Ga substituting for Cu (site 2 of 3) in η2-AlCu [C2/m] (20% Ga) was studied in HSE06 hybrid DFT, where its density of states within about 0.4 eV of the Fermi level equals 0.242 states/eV per atom.

Within DFT (PBEsol), a neutral Ta vacancy (8-fold site) in hexagonal Ta5BGe3 [#193] (36-atom cell, from the pure elements) is found to have a formation energy of 0.88 eV.

Within r2SCAN meta-GGA, trigonal Ag3In4Sn [#156] (remark: doubtful) is found to have a density of states within about 0.4 eV of the Fermi level of 0.357 states/eV per atom.

Within DFT (PBEsol), monoclinic Y2ZnSi [#12] is found to have a volume of 21.1 Å³ per atom.

Within DFT (PBEsol), the tetragonal LaIrRhSb2(100) surface [#129] (9.1 Å film) is found to have a density of states within about 0.2 eV of the Fermi level of 0.612 states/eV per atom.

A (001) surface slab of Mg5In2Sn2 (about 12 Å thick (on the ordered crystal's own axes)) was studied in HSE06 hybrid DFT (remark: doubtful), where its density of states within about 0.2 eV of the Fermi level equals 0.319 states/eV per atom.

the orthorhombic Zr2CoSi(010) surface [#26] (5.3 Å film) was studied in DFT (PBEsol), where its density of states within about 0.2 eV of the Fermi level equals 1.029 states/eV per atom.

Within r2SCAN meta-GGA, Ta3NbO8F4 [Pmm2] is found to have a formation energy of -3.23 eV per atom.

Within r2SCAN meta-GGA, the neutral B interstitial in tetragonal Sr2Ir3CuGa4 [#115] (30-atom cell) is found to have a largest shift of a host atom of 0.515 Å.

Within DD-r2SCANH, Si at the N position (next to 2 Ge and 1 Hf) in monoclinic HfGeN2O [#8] (1 in 14) is found to have a calculated widest gap near the Fermi level of 3.021 eV, a calculated gap between filled and empty levels of 3.021 eV, a net spin moment of the cell of 1 μB and a largest spin moment on one atom of 0.362 μB.

orthorhombic BaNiGe [#62] was studied in r2SCAN meta-GGA, where its volume equals 25.2 Å³ per atom. In experiments on it, the volume is 25.03 Å³/atom (293 K, diffraction).

A neutral Nb vacancy (site 1 of 4) in trigonal Hf2Nb4CN5 [#156] (48-atom cell) was studied in r2SCAN+SOC, where its density of states within about 0.4 eV of the Fermi level equals 0.274 states/eV per atom.

the orthorhombic sodium trifluorocuprate(001) surface [#62] (8.1 Å film) was studied in r2SCAN+D4, where its largest spin moment on one atom equals 0.779 μB.

Within DFT (PBEsol), tetragonal TiCo2Al3 [#123] is found to have a density of states within about 0.2 eV of the Fermi level of 0.520 states/eV per atom, a shear modulus (Hill average) of 100.6 GPa, a Young's modulus (Hill average) of 249.1 GPa, an elastic constant C11 of 282.5 GPa, an elastic constant C12 of 86.22 GPa and an elastic constant C13 of 121.6 GPa.

orthorhombic La3Al4 [#71] was studied in DFT (PBEsol), where its transverse speed of sound in a polycrystal equals 1.772 km/s and its elastic Debye temperature equals 198.5 K.

the cubic VPd3(111) surface [#221] (4.4 Å film) was studied in r2SCAN+SOC, where its work function equals 4.82 eV.